Calculated properties

Hg3AsS4Br [P63mc] by r2SCAN => theoretical band-gap energy 1.8 eV; vs measured: optical gap 2.43 eV (taken as an indirect gap, at room temperature, from a Tauc plot of absorption, on a single crystal)